Calculated properties

According to r²SCAN, Au5SnAs2 [Immm] has an atomic volume of 20 A^3/atom.

At the PET-OMat-S (machine-learned potential) level, Ir8Cu [I4/mmm] shows an atomic volume of 14 A^3/atom.

According to r²SCAN, CoAl2SeO8 [Cmmm] has an atomic volume of 9 A^3/atom.

According to HSE, MnFeZn2 [I4/mmm] (under an applied pressure of 3 GPa) has an atomic volume of 14 A^3/atom.

According to PET-MAD-S 1.6 (machine-learned potential), TiNb4C4 [I4/m] (+2% strain applied along the [110] axis) has an atomic volume of 12 A^3/atom.

At the DFT-LDA level, PtS2 [P63mc] shows an atomic volume of 18 A^3/atom. When PtS2 (P-3m1) is measured, the volume is 18.26 Å³/atom (diffraction).

At the r²SCAN level, Cr3W3Ge2 [R32] shows an atomic volume of 14 A^3/atom.

According to DFT-LDA, C5N4 [R3c] has an atomic volume of 13 A^3/atom.

According to GGA-PBEsol, Y2Ir2Co [Immm] (under an applied pressure of 5 GPa) has an atomic volume of 18 A^3/atom.

According to DFT-LDA, CO2-III (under an applied pressure of 8 GPa) has an atomic volume of 10 A^3/atom. Experiment gives CO2 (Pa-3) at ambient pressure a volume of 14.82 Å³/atom (150 K, diffraction).

At the HSE12+SOC level, Y2TiMoCSi2 [Cm] shows an atomic volume of 18 A^3/atom.

At the MACE-MPA-0 (machine-learned potential) level, Rh2CoPtAl4 [R-3m] (under biaxial strain of +1% in the (0001) plane) shows an atomic volume of 14 A^3/atom.

According to HSE, Sc5Sb4S [I4/m] has an atomic volume of 24 A^3/atom.

At the MACE-MPA-0 (machine-learned potential) level, Ti3Ni4 [R-3] shows an atomic volume of 13 A^3/atom. In the lab, it shows a volume of 13.23 Å³/atom (diffraction).

According to r²SCAN, AlY [Pm-3m] has an atomic volume of 23 A^3/atom.

According to PET-OMat-S (machine-learned potential), BeCd6S7 [R3m] has an atomic volume of 24 A^3/atom.